Simulation summary

- metallic rhodium in Fm-3m, No. 225: CHGNet 0.3.0 (machine-learned potential) volume 14.2 Å³/atom [experiment: volume = 13.75 Å³/atom (diffraction)]
- Ti2Pt2GeSi in P-4m2: GW (G0W0@PBE) calculated smallest direct gap 1.314 eV